First-principles data

tantalum nitride in P6$_3$mc, No. 186 | MACE-MPA-0 (machine-learned potential) (remark: doubtful: it relaxed to a cell whose proportions differ from the given one's by over 8%) | ΔH$_f$: -0.8 eV per atom [measured: TaN (hexagonal): formation enthalpy -252.5 kJ/mol]
potassium hexafluoronickelate(IV) in Fm-3m, No. 225 | DFT-r2SCAN | ρ: 3.233 g cm⁻³ | average nearest-neighbor distance ⟨d$_{NN}$⟩: 2.020 Å | a-axis length: 8.018 Å | mean bond length between the Ni site and its 6 nearest neighbours: 1.784 Å [measured: a = 8.11 Å (cubic)]
magnesium germanium nitride in R3m, No. 160, under biaxial strain of +0.75% in the (0001) plane | PET-MAD-S 1.6 (machine-learned potential) | E(ε) − E(0): 1.523 meV per atom | mean in-plane stress σ$_∥$ (positive = tensile): 2.590 GPa
intermetallic LaGa$_2$ in P6/mmm, No. 191 | DFT-PBEsol | Debye temperature Θ$_D$ from the average sound velocity: 335.4 K
LiI in Fm-3m, -0.75% biaxial strain in the (001) plane | PBE+D3 | orientationally averaged effective hole mass (harmonic average): 0.683 m0 | E(ε) − E(0): 0.456 meV per atom | mean in-plane stress σ$_∥$ (positive = tensile): -0.375 GPa
cuprite cuprous oxide, (001) biaxial strain, ε$_∥$ = +1%, ε$_⊥$ = 0 | DFT-PBEsol | average nearest-neighbor distance ⟨d$_{NN}$⟩: 1.845 Å | shortest bond length from O to its first coordination sphere: 1.845 Å | first-shell O bond distance (max.): 1.845 Å
Al in Fm-3m | DFT-r2SCAN | electronic density of states near the Fermi level (within about 0.2 eV): 0.359 states/eV per atom | average Fermi velocity: 14.84 10⁵ m/s | direction-averaged Drude plasma frequency: 12.32 eV | product of resistivity and electron mean free path, averaged over directions: 5.407 10⁻¹⁶ Ω m² [measured: plasma energy 14.8 eV, product of resistivity and mean free path 7.6 10⁻¹⁶ Ω m² (single crystal, by Fuchs' model, residual resistivity against thickness)]
intermetallic AuAgLi$_2$ in Fm-3m, No. 225, cell parameters taken from AuAgZn$_2$ | vdW-DF-cx | electronic density of states near the Fermi level (within about 0.2 eV): 0.260 states/eV per atom | average Fermi velocity: 9.985 10⁵ m/s | shear modulus (VRH average): 23.56 GPa | Hill-averaged Young's modulus: 62.18 GPa | c$_{11}$: 68.62 GPa | c$_{12}$: 52.01 GPa
Ca$_3$MgGe$_2$ (calcium magnesium germanide) in Pn-3m, No. 224 | DFT-PBEsol | transverse elastic wave velocity in the polycrystal: 2.602 km s⁻¹ | Debye temperature Θ$_D$ from the average sound velocity: 284.0 K
ordered Ge$_{0.75}$Si$_{0.25}$ in P-4m2, No. 115, +3% strain applied along the [001] axis | Tersoff (force field) | E(ε) − E(0): 6.836 meV per atom | applied uniaxial stress (σ > 0 for tension): 3.348 GPa
AlB2-type scandium diboride in P6/mmm, No. 191, under an applied pressure of 10 GPa | DFT-PBEsol | electronic density of states near the Fermi level (within about 0.2 eV): 0.298 states/eV per atom | average Fermi velocity: 6.203 10⁵ m/s | shear modulus (VRH average): 224.7 GPa | Hill-averaged Young's modulus: 512.6 GPa | c$_{11}$: 575.9 GPa | c$_{12}$: 69.96 GPa [measured: ScB2 (P6/mmm) at ambient pressure: Young's modulus 480 GPa (experiment quoted from Levchenko et al.)]
intermetallic PtRu$_3$ in P-6m2, No. 187 | DFT-PBEsol | ρ: 15.02 g cm⁻³ | average nearest-neighbor distance ⟨d$_{NN}$⟩: 2.618 Å | a-axis length: 2.709 Å | c-axis lattice parameter: 8.670 Å | mean bond length between the Pt site and its 12 nearest neighbours: 2.734 Å
fluorite-type cobalt disilicide in Fm-3m, No. 225 | DFT-PBEsol | a-axis length: 5.312 Å | ρ: 5.100 g cm⁻³ | average nearest-neighbor distance ⟨d$_{NN}$⟩: 2.300 Å | shortest bond length from Si to its first coordination sphere: 2.300 Å | first-shell Si bond distance (max.): 2.300 Å [measured: a = 5.36 Å (fluorite, 298 K), density 4.94 g/cm³ (fluorite, pycnometry)]
KCdSb (potassium cadmium antimonide) in P4/nmm, No. 129 | mBJ | theoretical E$_g$^dir: 0.430 eV
intermetallic TiIn$_2$ in P4/mmm, No. 123 | DFT-r2SCAN | magnetization M: 0.3 μ_B/atom
Pd in Fm-3m, +2.25% biaxial strain in the (001) plane | GFN1-xTB (tight binding) | mean atomic volume: 16 Å3/atom [measured: unstrained Pd (Fm-3m): volume 14.75 Å³/atom (diffraction)]
LiRhAl2 in Fm-3m | DFT-PBEsol | mean atomic volume: 13 Å3/atom [measured: volume 13.35 Å³/atom (diffraction)]
NiAs-type SnCu in P63/mmc, at 6 GPa | DFT-PBEsol | basal-plane ρλ: 8.313 10⁻¹⁶ Ω m² | product of resistivity and electron mean free path along the c direction: 10.15 10⁻¹⁶ Ω m²
intermetallic TaNb$_2$ in I4/mmm, No. 139, cell parameters taken from TaMo$_2$ | MACE-MPA-0 (machine-learned potential) | c$_{44}$: 25.59 GPa | Voigt-Reuss-Hill Poisson ratio ν$_{VRH}$: 0.444 | polycrystalline P-wave velocity: 5.522 km s⁻¹ | transverse elastic wave velocity in the polycrystal: 1.754 km s⁻¹ | Debye temperature Θ$_D$ from the average sound velocity: 234.2 K
RuIrGeTi in P4mm | AM05 | theoretical electronic band gap: 0.0 eV
B1 calcium sulfide | DFT-PBEsol | theoretical electronic band gap: 2.2 eV [measured: band gap 4.41 eV]
wurtzite zinc telluride in P6$_3$mc, No. 186 | DFT-PBE | ΔE relative to the ZB phase: 6.81 meV per atom
intermetallic Cd$_3$Pb in Pm-3m, No. 221 | MACE-MPA-0 (machine-learned potential) (remark: doubtful: the cell and its end members may not have kept one structure) | mixing enthalpy (reference states: Pb and Cd, both in space group Fm-3m): 44.61 meV per atom
intermetallic CsAu$_2$ in P6/mmm, No. 191 | DFT-r2SCAN | electronic density of states near the Fermi level (within about 0.2 eV): 0.195 states/eV per atom
AlB2-type YB2 in P6/mmm, +0.75% biaxial strain in the (10-10) plane | DFT-PBEsol | resistivity ρ at 300 K: 13 uOhm cm [measured: unstrained YB2 (P6/mmm): resistivity 39 μΩ cm (298 K)]
B1 tantalum carbide, under biaxial strain of +0.8% in the (001) plane | DFT (LDA) | basal-plane ρλ: 6.929 10⁻¹⁶ Ω m² | product of resistivity and electron mean free path along the c direction: 6.980 10⁻¹⁶ Ω m² | E(ε) − E(0): 3.546 meV per atom | mean in-plane stress σ$_∥$ (positive = tensile): 6.613 GPa
rock-salt cadmium telluride in Fm-3m, No. 225 | BLYP | electronic density of states near the Fermi level (within about 0.2 eV): 0.453 states/eV per atom | average Fermi velocity: 4.935 10⁵ m/s | energy relative to wurtzite: 185.2 meV per atom
intermetallic WCo$_2$Ag in P4/mmm, No. 123, cell parameters taken from TaCo$_2$Ag | DFT-PBE | electronic density of states near the Fermi level (within about 0.2 eV): 1.328 states/eV per atom | average Fermi velocity: 2.130 10⁵ m/s | largest local spin magnetic moment μ$_{spin}$: 0.000 μB | spin polarisation of the electronic states near the Fermi level: 41.87 %
intermetallic Mo$_3$Al in Immm, No. 71 | DFT-r2SCAN | ΔH$_f$: -0.1 eV per atom
sodium oxide in Fm-3m, No. 225, -3% strain applied along the [001] axis | optB88-vdW (remark: doubtful) | orientationally averaged effective hole mass (harmonic average): 1.391 m0
half-Heusler titanium nickel tin, under an applied pressure of 2.5 GPa | DFT-r2SCAN | mean atomic volume: 17 Å3/atom [measured: TiNiSn (F-43m) at ambient pressure: volume 17.44 Å³/atom (diffraction)]
intermetallic RuIr in P-3m1, No. 164 | DFT-PBE | basal-plane ρλ: 4.874 10⁻¹⁶ Ω m² | product of resistivity and electron mean free path along the c direction: 5.713 10⁻¹⁶ Ω m²